[the RPA on the volume (on r2SCAN's orbitals)] tetragonal Sc3SbTe [No. 129]: equilibrium volume V0 within the random phase approximation (RPA) = 23.81 Å³/atom
[the RPA on the volume (on r2SCAN's orbitals)] Ce2AsO2 [P-3m1]: equilibrium volume V0 within the random phase approximation (RPA) = 18.77 Å³/atom
[the RPA on the volume (on r2SCAN's orbitals)] orthorhombic ScCu [No. 63]: equilibrium volume V0 within the random phase approximation (RPA) = 17.56 Å³/atom [lab value: ScCu (Pm-3m): volume 17.26 Å³/atom (diffraction)]
[the RPA on the volume (on r2SCAN's orbitals)] rhombohedral SnBiSbTe [No. 160]: equilibrium volume V0 within the random phase approximation (RPA) = 32.15 Å³/atom